| compound | space group | functional | bulk modulus [GPa] | experiment |
|---|---|---|---|---|
| ilmenite-type CaPbO3 | - | DFT (r2SCAN) | 117 | - |
| β-MoB | Cmcm | DFT (r2SCAN) | 324 | MoB (I41/amd): bulk modulus 311 GPa (powder, angle-dispersive X-ray diffraction in a diamond anvil cell) |
| V3Mn | R-3m | DFT (r2SCAN) | 102 | - |
| Li2Mg2Ni2IrO8 | Cmm2 | r2SCAN+U | 125 | - |
| Mn6Cu2Ga | I4/mmm | DFT (r2SCAN) | 99 | - |
| BeB2O4 | R-3 | DFT (r2SCAN) | 267 | - |
| Na2Sr2Ti9V2TcO28 | R-3 | r2SCAN+U | 156 | - |
| Fe2Re4O16(O2)·12H2O | P-1 | r2SCAN+rVV10 | 17 | - |